[DFT (PBE)] ThCr2Si2-type PrCo2Si2 (space group I4/mmm), +1.6% biaxial strain in the (001) plane, other dimensions held (remark: doubtful: the cells may be in different spin or electronic states, so their differences needn't come from the stated change): DOS near E_F (about ±0.2 eV) = 2.956 states/eV per atom, near-E_F spin polarization = 81.16 %, largest local spin magnetic moment μ_spin = 1.821 Bohr magnetons, strain-induced change in total energy = 53.61 meV per atom, mean in-plane stress (negative in compression) = 4.731 GPa
[RPBE] HfTaNb2N4 (space group P2/m), at 10 GPa: DOS near E_F (about ±0.2 eV) = 0.384 states/eV per atom
[rev-vdW-DF2] ScB2N3 (space group Fmm2): DOS near E_F (about ±0.2 eV) = 0.260 states/eV per atom
[WC] Sr2ZrRuO6 (space group C2/m), -1.6% uniaxial strain along [001]: DOS near E_F (about ±0.2 eV) = 0.268 states/eV per atom, near-E_F spin polarization = -95.06 %, largest local spin magnetic moment μ_spin = 1.318 Bohr magnetons
[LAK] AgBGe (space group P63/mmc): DOS near E_F (about ±0.2 eV) = 0.145 states/eV per atom
[PBE+D3] CaHgBi (space group F-43m), on the lattice of CaAuBi: DOS near E_F (about ±0.2 eV) = 0.593 states/eV per atom, mean carrier speed at the Fermi energy = 5.663 10⁵ m/s
[rev-vdW-DF2] CrVS4 (space group P-6m2): DOS near E_F (about ±0.2 eV) = 0.421 states/eV per atom, near-E_F spin polarization = -17.63 %, largest local spin magnetic moment μ_spin = 0.467 Bohr magnetons
[DFT-LDA] ZnSnS2 (space group P4/nmm), at 2 GPa: DOS near E_F (about ±0.2 eV) = 0.227 states/eV per atom
[MS2] Co2NiSi6 (space group P-3m1): DOS near E_F (about ±0.2 eV) = 0.218 states/eV per atom
[PBE+D3(BJ)] Ga2B3N4As (space group R3m), +2.4% biaxial strain in the (0001) plane, other dimensions held: DOS near E_F (about ±0.2 eV) = 0.127 states/eV per atom, strain-induced change in total energy = 16.21 meV per atom, mean in-plane stress (negative in compression) = 10.76 GPa
[optB88-vdW] WC-type NbN (space group P-6m2), +2% biaxial strain in the (0001) plane: DOS near E_F (about ±0.2 eV) = 0.135 states/eV per atom, strain-induced change in total energy = 19.31 meV per atom, mean in-plane stress (negative in compression) = 13.37 GPa
[DFT (PBEsol)] Ti4CdAlC2 (space group P-6m2): DOS near E_F (about ±0.2 eV) = 0.537 states/eV per atom
[vdW-DF-cx] VMoTe4 (space group P2/m) (remark: doubtful): DOS near E_F (about ±0.2 eV) = 0.649 states/eV per atom
[optB86b-vdW] ReAsF (space group P-6m2), at 0.5 GPa: DOS near E_F (about ±0.2 eV) = 0.723 states/eV per atom
[DFT (PBE)] BiIn3PAs3 (space group Amm2): DOS near E_F (about ±0.2 eV) = 0.223 states/eV per atom
[DFT (PBE)] SnGePb3 (space group Cm): DOS near E_F (about ±0.2 eV) = 0.236 states/eV per atom
[DFT (PBE)] ordered Si0.5Ge0.125Sn0.375 (space group R3m), -1.6% biaxial strain in the (0001) plane: DOS near E_F (about ±0.2 eV) = 0.203 states/eV per atom, strain-induced change in total energy = 4.749 meV per atom, mean in-plane stress (negative in compression) = -1.889 GPa
[WC] ZnLi (space group Pm-3m): DOS near E_F (about ±0.2 eV) = 0.311 states/eV per atom, mean carrier speed at the Fermi energy = 10.52 10⁵ m/s, G_H = 17.16 GPa, isotropic Young's modulus in the Voigt–Reuss–Hill (VRH) scheme = 44.87 GPa, C11 = 41.03 GPa, C12 = 37.66 GPa
[DFT-LDA] W2Ir3Co3 (space group Amm2): DOS near E_F (about ±0.2 eV) = 0.785 states/eV per atom, largest local spin magnetic moment μ_spin = 0.000 Bohr magnetons
[DFT (PBE)] ordered W0.5Mo0.5 (space group Cmmm): DOS near E_F (about ±0.2 eV) = 0.545 states/eV per atom, mean carrier speed at the Fermi energy = 7.569 10⁵ m/s
[DFT (r2SCAN)] MoReS2Te2 (space group P-6m2), at 6 GPa: DOS near E_F (about ±0.2 eV) = 0.429 states/eV per atom
[r²SCAN+SOC] Al2NP (space group P-4m2), on the lattice of Ga2NP (remark: doubtful): DOS near E_F (about ±0.2 eV) = 0.048 states/eV per atom
[DFT (PBE)] YPbPS (space group P4/mmm), +2.4% biaxial strain in the (001) plane, other dimensions held: DOS near E_F (about ±0.2 eV) = 0.072 states/eV per atom, strain-induced change in total energy = 15.34 meV per atom, mean in-plane stress (negative in compression) = 4.003 GPa
[TPSS] sodium trichloromercurate (space group Pm-3m): DOS near E_F (about ±0.2 eV) = 0.059 states/eV per atom
[TPSS] MnCo (space group P-6m2), +1.5% uniaxial strain along [0001]: DOS near E_F (about ±0.2 eV) = 1.342 states/eV per atom, mean carrier speed at the Fermi energy = 3.146 10⁵ m/s
[WC] cobalt dioxide, freestanding sheet: DOS near E_F (about ±0.2 eV) = 0.667 states/eV per atom, near-E_F spin polarization = -88.37 %, largest local spin magnetic moment μ_spin = 0.747 Bohr magnetons
[DFT (r2SCAN)] BaPbSO6 (space group F-43m): DOS near E_F (about ±0.2 eV) = 1.304 states/eV per atom
[DFT (PBEsol)] ordered TiSi0.5Ge1.5 (space group C2), +1% uniaxial strain along [001]: DOS near E_F (about ±0.2 eV) = 0.373 states/eV per atom
[DFT-LDA] cadmium phosphide (space group Pn-3m): DOS near E_F (about ±0.2 eV) = 0.135 states/eV per atom
[DFT (r2SCAN)] Nb3TiN4 (space group P-6m2), on the lattice of Nb3VN4: DOS near E_F (about ±0.2 eV) = 0.310 states/eV per atom
[DFT (PBE)] NiCo2Ge2 (space group P3m1): DOS near E_F (about ±0.2 eV) = 0.958 states/eV per atom
[TPSS] C1b NiMnSb, +2.4% uniaxial strain along [001]: DOS near E_F (about ±0.2 eV) = 0.239 states/eV per atom, mean carrier speed at the Fermi energy = 8.280 10⁵ m/s, near-E_F spin polarization = 94.23 %, largest local spin magnetic moment μ_spin = 3.700 Bohr magnetons [lab value: unstrained NiMnSb (F-43m): ordered moment = 3.79 μB (for Mn, at 15 K, by polarised neutron scattering)]